WMoO6 (space group Cmm2)
functional: vdW-DF-C09
remark: doubtful
harmonic average of the effective mass of holes over crystal directions: 1.728 m0

Au3TaS2Te2 (space group Cmm2), -2.4% biaxial strain in the (010) plane
functional: r²SCAN
a-axis lattice constant: 8.181 Å
b-axis length: 9.058 Å
c-axis lattice parameter: 5.928 Å
crystallographic density Dx: 8.249 g cm⁻³
nearest-neighbor distance averaged over all atoms: 2.480 Å
shortest center-to-vertex distance in the Te coordination polyhedron: 2.664 Å

Ba2ZrRuO6 (space group P4/mmm)
functional: vdW-DF-C09
mean atomic volume: 13.7 Å^3/atom

zinc-blende silicon carbide
functional: PBE
G_VRH: 186.6 GPa
E_VRH: 433.2 GPa
energy relative to the P63mc phase: 0.58 meV atom⁻¹
Poisson's ratio from the Hill-averaged bulk and shear moduli: 0.161
estimated Vickers hardness (empirical correlation): 28.18 GPa
experiment: shear modulus 191 GPa (β), Young's modulus 440 GPa (3C), Poisson's ratio 0.19 (β), Vickers hardness 2500 kgf/mm², or 24.52 GPa (β, pressureless-sintered dense commercial ceramic)

Cd3Be3SSe5 (space group P3m1)
functional: PBE
harmonic average of the effective mass of holes over crystal directions: 0.416 m0
G_VRH: 22.79 GPa
E_VRH: 60.13 GPa
elastic stiffness coefficient c11: 79.21 GPa
elastic stiffness coefficient c12: 37.03 GPa

AgAu3S2 (space group C2/m), on the lattice of KAu3S2
functional: HSE06@PBE
calculated Eg^dir: 1.172 eV

Li2SnTeO6 (space group R3)
functional: r²SCAN
mean atomic volume: 10.3 Å^3/atom
experiment: Li2SnTeO6 (Pnn2): volume 10.89 Å³/atom (diffraction)

Al3Sb2Bi (space group I-4m2)
functional: PET-OMat-S (machine-learned potential)
mean atomic volume: 31.3 Å^3/atom

Ge2O3H2 (space group R-3)
functional: r²SCAN+D3(BJ)
electron effective mass m*: 0.88 m0

Sn5MgO6 (space group P4mm), +0.8% biaxial strain in the (001) plane
functional: r²SCAN+D3(BJ)
electron effective mass m*: 0.37 m0

Al4C2Si (space group R3m)
functional: SCAN
remark: doubtful: it includes the strain energy of another functional's geometry
ΔEf: 0.14 eV/atom

Co2RhNiP2 (space group P-62m)
functional: SevenNet-l3i5 (machine-learned potential)
mean atomic volume: 11.6 Å^3/atom

In3Ga (space group Cmmm)
functional: PBEsol
remark: without LO-TO splitting
ω_max(Γ): 127 cm-1

ordered IrGe0.25Si0.75 (space group Pm)
functional: LAK
remark: doubtful: it includes the strain energy of another functional's geometry
ΔEf: -0.60 eV/atom

BeMn2GeO4 (space group C222_1)
functional: PBE+U
mean atomic volume: 13.1 Å^3/atom

ordered Sn0.5Si0.5O2 (space group I-4m2)
functional: rigid-ion Morse (force field)
lowest optical phonon frequency at Γ (imaginary shown as negative): 43.39 cm-1

Cs3ScCl6 (space group Fm-3m), on the lattice of Rb3ScCl6
functional: PBEsol
remark: doubtful
electron effective mass m*: 1.60 m0

Fe2Co3Pt (space group Cmmm), -3% uniaxial strain along [001]
functional: MACE-MPA-0 (machine-learned potential)
mean atomic volume: 12.3 Å^3/atom

KTiPI (space group R3m)
functional: r²SCAN
remark: doubtful: it includes the strain energy of another functional's geometry
ΔEf: -0.95 eV/atom

Pb4SeTe3 (space group R-3m), -1.2% biaxial strain in the (0001) plane
functional: LDA
out-of-plane strain ε⊥ for the (0001) orientation: 1.335 %

ordered Sr0.5Ca0.5RuO3 (space group I-42m), -1% uniaxial strain along [100]
functional: PBEsol
near-Fermi-level density of states (DOS, window half-width ≈ 0.2 eV): 0.871 states/eV per atom

InGaNAs (space group R3m), -2% biaxial strain in the (11-20) plane
functional: PBEsol
mean atomic volume: 18.4 Å^3/atom

L12 PtNi3, on the lattice of PtCu3
functional: PET-OMat-S (machine-learned potential)
G_VRH: 68.48 GPa
E_VRH: 177.9 GPa
elastic stiffness coefficient c11: 213.5 GPa
elastic stiffness coefficient c12: 114.8 GPa
elastic stiffness coefficient c44: 85.28 GPa
Poisson's ratio from the Hill-averaged bulk and shear moduli: 0.299

ordered LiCd0.5Zn0.5P (space group R3m), -4.5% uniaxial strain along [1-100]
functional: HSE06@PBE
calculated bandgap: 1.51 eV

PbSi4C5 (space group R3m)
functional: PET-OMat-S (machine-learned potential)
lowest optical phonon frequency at Γ (imaginary shown as negative): 72.49 cm-1

In2Cu (space group Fm-3m), +0.8% uniaxial strain along [001]
functional: PBEsol
near-Fermi-level density of states (DOS, window half-width ≈ 0.2 eV): 0.339 states/eV per atom
average electron speed at the Fermi level: 12.69 10⁵ m/s
energy relative to the unstrained structure: 0.452 meV atom⁻¹
stress along the uniaxial loading direction (positive for tension): 0.873 GPa

WAsF (space group P-6m2)
functional: rev-vdW-DF2
mean atomic volume: 15.8 Å^3/atom

ordered W0.25Mo0.75S2 (space group Imm2)
functional: optB88-vdW
ΔEf: -1.07 eV/atom

C15 ZrMo2 (space group Fd-3m), +1.6% biaxial strain in the (001) plane
functional: EAM (force field)
remark: without LO-TO splitting
ω_max(Γ): 301 cm-1

nickel disilicide (NiSi2) (space group Fm-3m), +2% uniaxial strain along [111], other dimensions held
functional: PBE
near-Fermi-level density of states (DOS, window half-width ≈ 0.2 eV): 0.312 states/eV per atom
average electron speed at the Fermi level: 6.772 10⁵ m/s
energy relative to the unstrained structure: 3.932 meV atom⁻¹
stress along the uniaxial loading direction (positive for tension): 4.571 GPa

Cu2InGaO4 (space group C2/m), at 2.5 GPa
functional: r²SCAN
longest In bond length in the first coordination shell: 2.166 Å
(V − V0)/V0: -1.631 %

ordered Ta1.5Nb0.5Se5 (space group Cm)
functional: MACE-MPA-0 (machine-learned potential)
mean atomic volume: 28.3 Å^3/atom